compound	space group	system	method	mean atomic volume [A^3/atom]	lab value
LiTiPtGa	P63mc	-	HSE06	15.4	-
Cs2Ta3Ru2MoTe6	Pm	-	vdW-DF3-opt2	29.0	-
BaLa2NbN4F	I4/mcm	-	r2SCAN	16.6	-
Ge4NbWN8	Pmma	-	r2SCAN	11.6	-
Ba3Ni2	P-6m2	-	r2SCAN	38.5	-
CsTlZrTe2Se	P2_1/c	-	r2SCAN	38.0	-
Cr3Re2C4	R3m	-	PBEsol	9.2	-
Mg4HgCd3Zn4As8	I41	-	r2SCAN	23.2	-
AgCuO	Cmme	-	r2SCAN+U	15.1	-
Mn3Fe3GaSiB	P-6	-	r2SCAN	11.6	-
PaRhSn	P-62m	-	r2SCAN	21.3	-
Ag2Ni3Mn3FePt(AsO4)2(PO4)4	P1	-	r2SCAN+U	11.6	-
YCl3	R-3c	-	r2SCAN	28.4	YCl3 (C2/m): volume 31.05 Å³/atom (diffraction)
C3H5NS2	P-1	-	r2SCAN+rVV10	10.8	volume 11.34 Å³/atom (120 K, diffraction)
Bi3ZnGe3As5O24	P3	-	HSE06	11.4	-
ordered CdSb0.5As1.5	C2	-	r2SCAN+rVV10	26.3	-
CsBiSb	C2/m	-	r2SCAN+rVV10	44.2	-
Mg2Mo3O8	R3m	-	r2SCAN	11.3	Mg2Mo3O8 (P63mc): volume 10.93 Å³/atom (293 K, diffraction)
Sr3Hf2S7	Cmc2_1	NM calculation	r2SCAN+rVV10	24.6	-
ZnAs2	P4_12_12	-	r2SCAN+rVV10	23.0	ZnAs2 (P21/c): volume 23.29 Å³/atom (diffraction)
NaLa3In2Se8	Cmc2_1	-	r2SCAN	26.9	-
MgZr2N3	C2/c	-	PBEsol	11.4	-
ordered In0.2Al0.8P	I-4	-	HSE06	21.4	-
K2Sb	R-3m	no spin	r2SCAN	40.5	-
LiCu2Mn6Te9	Pmmn	-	r2SCAN	29.1	-
CrO2	Pnma	-	r2SCAN	10.3	CrO2 (P42/mnm): volume 9.50 Å³/atom (diffraction)
ordered SrHf0.5Zr0.5N2	R-3m	-	HSE06	14.3	-
Ba2HgSi	Fm-3m	-	r2SCAN	34.0	-
CaWO4	I41/a	-	r2SCAN0	12.8	volume 13.03 Å³/atom (diffraction)
As2Te	P-3m1	-	optB86b-vdW	24.9	-
TiPdPb	Fmm2	-	r2SCAN	20.5	-
BeBr2	Ibam	-	HSE06+D3	25.9	volume 26.77 Å³/atom (diffraction)